First-principles data

With PBE, we obtain for cubic ordered Na0.75Li0.25Cl [#221] a computed band-gap energy of 5.15 eV.
With HSE06@PBE, we obtain for a (100)-oriented surface of β-AlGaO3 (thickness t = 11.8 Å) an ionization potential (IP) of 8.18 eV.
Calculations on a neutral Sn vacancy (next to 4 Ge) in SnGeSi [P3m1] (24-atom cell, from the pure elements) with PBEsol yield a formation enthalpy of 2.08 eV.
Calculations on a (110)-oriented surface of tetragonal RuTiO4 [#109] (thickness t = 4.6 Å) with r2SCAN yield a CBM depth below vacuum of 6.32 eV.
With PBE, we obtain for hexagonal GaRu3 [#194] a N(E) within ~0.4 eV of EF of 1.315 states/eV per atom, a spin polarisation near the Fermi level of 3.06 % and a max. atomic spin moment ms of 0.241 Bohr magnetons.
With PBE, we obtain for the (100) surface of WMoSi4 [C2/m] (15.6 Å film) (remark: doubtful: it includes the strain energy of another functional's geometry) a surface energy σ of 2.43 J/m2.
Calculations on trigonal AlIn2As2Sb [#156] with r2SCAN yield a volume per atom of 28.7 Å³ per atom.
Experimentally, SiO2 (Cc) has a formation enthalpy of -3.135 eV/atom (298.15 K, assessed thermochemical data). With LDA, we obtain for monoclinic SiO2 (silica) [#9] (remark: doubtful: it includes the strain energy of another functional's geometry) a formation enthalpy of -3.13 eV per atom.
Calculations on a (11-20)-oriented surface of trigonal LaYO3 (lanthanum yttrium oxide) [#156] (thickness t = 5.7 Å) with HSE06@PBE yield a CBM depth below vacuum of 1.14 eV.
With r2SCAN+D3(BJ), we obtain for a nanosheet of trigonal BiTeI (bismuth telluroiodide) [#156] (2-layer slab) (remark: doubtful) a CBM depth below vacuum of 3.89 eV.
With PBEsol, we obtain for a (101)-oriented surface of tetragonal CoIrSi4 [#123] (thickness t = 12.8 Å) a work function φ of 5.06 eV.
Calculations on the (010) surface of GeSi3C4 [Cm] (5.7 Å film) with PBE yield an ionization potential (IP) of 4.87 eV.
With r2SCAN, we obtain for a sheet of Ge4SSeTe2 [Pm] (1 layer) (remark: doubtful: it includes the strain energy of another functional's geometry) a formation enthalpy of -0.06 eV per atom.
Calculations on the (100) surface of HfO2 [P42/nmc] (7.2 Å film) with SevenNet-0 (machine-learned potential) yield a surface energy σ of 0.97 J/m2.
Calculations on a (001)-oriented surface of B20 cobalt monogermanide (thickness t = 13.9 Å) with PET-OMAD-S (machine-learned potential) yield a surface energy σ of 1.49 J/m2.
With r2SCAN, we obtain for a tin-for-sodium substitution in NaCl-type sodium hydride (site fraction 1/16) a total spin magnetic moment of the cell of 0.999 Bohr magnetons and a max. atomic spin moment ms of 0.229 Bohr magnetons.
With PET-OMAD-S (machine-learned potential), we obtain for a phosphorus-for-silicon substitution (site 2 of 3) in orthorhombic ordered Ge0.25Si0.75 [#25] (+1% biaxial strain in the (100) plane (cubic {110}), 1 in 24 substituted) an energy of substitution of 0.15 eV.
Calculations on monoclinic Ni4Pt3Mn5 [#6] with LDA (remark: not the ground state; doubtful) yield a computed band-gap energy of 0.00 eV.
Calculations on a neutral vacancy on the silicon sublattice (next to 1 Ge and 3 Si) in cubic ordered Ge0.125Si0.875 [#215] (32-atom host supercell) with r2SCAN yield a total spin magnetic moment of the cell of 2 Bohr magnetons and a max. atomic spin moment ms of 0.174 Bohr magnetons.
With PET-OMAD-S (machine-learned potential), we obtain for a (010)-oriented surface of triclinic Al4Mg [#2] (thickness t = 4.7 Å) (remark: doubtful) a surface energy σ of 1.00 J/m2.
With PBEsol, we obtain for a (100) thin film of CaBGeP (slab thickness of about 8 Å, indexed in the ordered cell, Ge atoms nearest the surface replaced with Pb) a computed band-gap energy of 0.00 eV.
Calculations on a selenium-for-sulfur substitution (site 1 of 3) in trigonal WNbS3Te [#156] (site fraction 1/12) with SevenNet-l3i5 (machine-learned potential) (remark: doubtful: it includes the strain energy of another functional's geometry) yield an energy of substitution of 0.12 eV.
Calculations on orthorhombic ReMo3S8 [#25] with r2SCAN+D3(BJ) (remark: doubtful: the average over energy may be far from the value at the Fermi level itself, and can even change the other way) yield a N(E) within ~0.4 eV of EF of 0.255 states/eV per atom.
In the lab, C (P63/mmc) shows a = 2.518, c = 4.178 Å (polycrystal, XRD). In the lab, C (fcc) shows a density of 3.515 g/cm³. Calculations on lonsdaleite (C) [P63/mmc] with PBEsol yield a lattice parameter along the a axis of 2.501 Å, a c of 4.164 Å, a calculated density of 3.537 g/cm³, an average nearest-neighbor distance of 1.536 Å and a minimum interatomic distance excluding H atoms of 1.536 Å.
Calculations on a (100)-oriented surface of tetragonal PtK2H4 [#139] (thickness t = 5.7 Å) with PET-OMat-S (machine-learned potential) yield a surface energy σ of 0.19 J/m2.
With WC, we obtain for a neutral vacancy on the copper sublattice in hexagonal CuSrSb [#194] (24-atom supercell, referenced to the pure elements) (remark: doubtful: it includes the strain energy of another functional's geometry) a formation enthalpy of 0.13 eV.
With vdW-DF2, we obtain for orthorhombic NiSi (nickel monosilicide) [#59] a N(E) within ~0.2 eV of EF of 0.270 states/eV per atom and a ⟨vF⟩ of 5.866 10⁵ m/s.
Calculations on TiS [P63/mmc] with PBEsol yield a N(E) within ~0.2 eV of EF of 0.556 states/eV per atom.
With PBEsol, we obtain for a (100) thin film of AuRbS (thickness ≈ 10 Å, Hg substituted for the outermost Au) (remark: doubtful) an out-of-plane distance between the outermost atoms of 8.685 Å.
Calculations on In2GaAlO6 [Cm] with PBEsol (remark: doubtful) yield a hole effective mass (harmonic mean over directions) of 0.768 m0.
With r2SCAN, we obtain for a nanosheet of rhombohedral SbGaSe2Te [#160] (layer count 1) (remark: doubtful) an ionization potential (IP) of 4.50 eV.
Calculations on 1T-tin diselenide [#164] with PBE+D3(BJ) yield a shear modulus (VRH average) of 19.65 GPa, an aggregate Young's modulus Y (VRH) of 49.50 GPa, a C11 of 102.8 GPa, a C12 of 28.26 GPa, a C13 of 17.79 GPa and a C33 of 31.00 GPa.